1. ilmenite-type zinc metatitanate, Ir_Ti, 12.5% Ir-doped: HISS (remark: doubtful) computed largest spacing between adjacent energy levels near the Fermi level 2.631 eV [experiment: undoped ZnTiO3 (R-3): band gap = 3.1 eV]
2. Br6Ge2Pb in #166, Pb_Ge^0, 36-atom simulation cell: r2SCAN+rVV10+SOC (remark: doubtful: the cells may differ in a second way, such as a distortion that only some of them made, so their differences needn't come from the stated change) computed largest spacing between adjacent energy levels near the Fermi level 2.333 eV, computed occupied-unoccupied gap 2.333 eV
3. Bi2O2S3Sr2 in #12, P_S (10-fold site), 1 in every 9 substituted: HSE06 hybrid DFT computed largest spacing between adjacent energy levels near the Fermi level 1.853 eV, computed occupied-unoccupied gap 0.000 eV
4. Cd2Mg2S3Te in #156, Sb_Te, 1 in every 4 substituted: HSE06 hybrid DFT computed largest spacing between adjacent energy levels near the Fermi level 0.362 eV, computed occupied-unoccupied gap 0.000 eV
5. Mg2Si in Fm-3m: PBE0-1/3 computed largest spacing between adjacent energy levels near the Fermi level 1.578 eV, computed occupied-unoccupied gap 1.578 eV [experiment: band gap = 0.77 eV (antifluorite, 0 K)]
6. SSe3Zn4 in #215, Sb_S, 1 in every 4 substituted: HSE06 hybrid DFT computed largest spacing between adjacent energy levels near the Fermi level 2.013 eV, computed occupied-unoccupied gap 0.000 eV
7. Al7As8Ga in #38, As_Al^0 (site 1 of 4), 64-atom simulation cell: HSE06 hybrid DFT (remark: doubtful) computed largest spacing between adjacent energy levels near the Fermi level 0.937 eV
8. manganese carbodiimide in #166: r2SCAN meta-GGA computed largest spacing between adjacent energy levels near the Fermi level 1.923 eV, computed occupied-unoccupied gap 1.923 eV [experiment: band gap = 3.4 eV (powder, 295 K, N K-edge X-ray emission and absorption)]